Computed values

| formula | symmetry | case | theory | remark | result | lab value |
|---|---|---|---|---|---|---|
| tetragonal B2PAs | P-4m2 | - | LDA | - | calculated band gap E_g 0.9 eV | - |
| Sn2SbI | P-6m2 | - | r²SCAN | - | V/N 34 A^3/atom | - |
| monoclinic Cs2LiFe3F12 | C2/m | - | PBE+U | - | calculated k-mesh bandgap (can be wider than the actual bandgap, values under 0.1 eV given as 0) 3.24 eV | - |
| Mg2GeO4 | Fd-3m | +2% biaxial strain in the (110) plane, other dimensions held | GGA-PBEsol | without LO-TO splitting | highest phonon wavenumber at q = 0 (without LO–TO splitting) 708 cm-1 | unstrained Mg2GeO4 (Fd-3m): highest zone-centre phonon = 777 cm⁻¹ (powder, Raman) |
| trigonal Ga2AlBAs4 | P3m1 | -4.5% uniaxial deformation along [1-100] | GFN1-xTB (tight binding) | - | energy relative to the unstrained structure 12.28 meV per atom; longitudinal stress in uniaxial tension (+) or compression (−) -4.229 GPa | - |
| tetragonal ZnIn2Se4 | I-4 | - | MACE-MPA-0 (machine-learned potential) | - | V/N 29 A^3/atom | volume = 26.60 Å³/atom (diffraction) |
| orthorhombic Fe2P | Pnma | - | vdW-DF-C09 | doubtful: it includes the strain energy of another functional's geometry | E_form -0.5 eV atom⁻¹ | Fe2P (P-62m): formation enthalpy = -160.2 kJ/mol (298 K) |
| δ2-MoN | - | - | LDA | - | electronic density of states near the Fermi level (within about 0.2 eV) 0.459 states/eV per atom; mean Fermi speed 7.206 10⁵ m/s | - |
| orthorhombic BaSrTi2O6 | Amm2 | - | GGA-PBE | - | relative energy E_rel (reference: Pmm2 ordering) 3.029 meV per atom | - |
| orthorhombic Si3C2Ge | Imm2 | +1.6% uniaxial deformation along [100] | PET-MAD-S 1.6 (machine-learned potential) | - | V/N 13 A^3/atom | - |
| cubic Fe | Fm-3m | (110) biaxial strain, ε = +4.5% | GGA-PBE | doubtful | V/N 12 A^3/atom | unstrained Fe (Fm-3m): volume = 11.58 Å³/atom (diffraction) |
| rhombohedral GaSc3O6 | R3 | (0001) biaxial strain, ε = +2% | GGA-PBEsol | - | hole effective mass m_h* harmonically averaged over directions 1.147 m_e; energy relative to the unstrained structure 9.757 meV per atom; mean in-plane stress (negative in compression) 7.268 GPa | - |
| tetragonal LiBPbO4 | I-4 | - | mBJ | - | hole effective mass m_h* harmonically averaged over directions 3.193 m_e | - |
| trigonal In2AlGaSSe3 | P3m1 | uniaxially strained by +1.6% along [1-100], zero transverse strain | HSE06@PBE | - | calculated E_g (direct) 1.175 eV | - |
| Zr6VTe2 | P-62m | - | GGA-PBEsol | - | V/N 21 A^3/atom | - |
| trigonal ZrWMo4N6 | P3m1 | -2.4% uniaxial deformation along [1-100] | GGA-PBEsol | - | strain averaged over the two transverse directions 0.596 % | - |